Calculations on NaSbSe2 [Pmmn, #59] with HSE06@PBE yield a theoretical bandgap of 0.4 eV. When NaSbSe2 (Fm-3m) is measured, the band gap is 1.3 eV (298 K, approximate). Calculations on cubic LaAlO3 [Pm-3m, #221] with r2SCAN yield a theoretical bandgap of 4.0 eV. When LaAlO3 (perovskite, R-3c) is measured, the band gap is 5.6 eV. Calculations on TiClF [P63/mmc] with SevenNet-l3i5 (machine-learned potential) yield a mean atomic volume of 20 Å^3/atom. With r2SCAN, we obtain for a sheet of NbS2 a WF of 6.2 eV. Calculations on YGe2 [P6/mmm, #191] with optB88-vdW yield a theoretical bandgap of 0.0 eV. Measurements on YGe2 (Cc (tetragonal), I41/amd) find a band gap of 0 eV (a metal, no gap). With PBEsol, we obtain for Al6SnAu [P4/mmm, #123] (1/1 SL) a mean atomic volume of 18 Å^3/atom. With GLLB-SC, we obtain for WSeS [P-6m2] (2 + 2 superlattice) a theoretical bandgap of 1.2 eV. When WSeS (P3m1) is measured, the optical gap is 1.89 eV (film, 1 layer, 4 K, reflectance contrast and photoluminescence). With PW91, we obtain for TiVMo2N4 [P-6m2] (1 + 1 superlattice) a density of states within about 0.4 eV of the Fermi energy of 0.331 states/eV per atom. With PBEsol, we obtain for Au3CuSn2Sb2 [P2, #3] (2/2 SL) a theoretical bandgap of 0.0 eV. Calculations on AgInTe2 [I-42d] with r2SCAN yield an electron effective mass of 0.06 m0. With PBEsol, we obtain for BaNiPdAs2 [P2/m] (2 + 2 superlattice) a mean atomic volume of 20 Å^3/atom. Calculations on an ultrathin sheet of ZrSSe (parallel bilayer, Se-on-Se stacking) with r2SCAN (remark: doubtful) yield an ionization energy of 6.0 eV.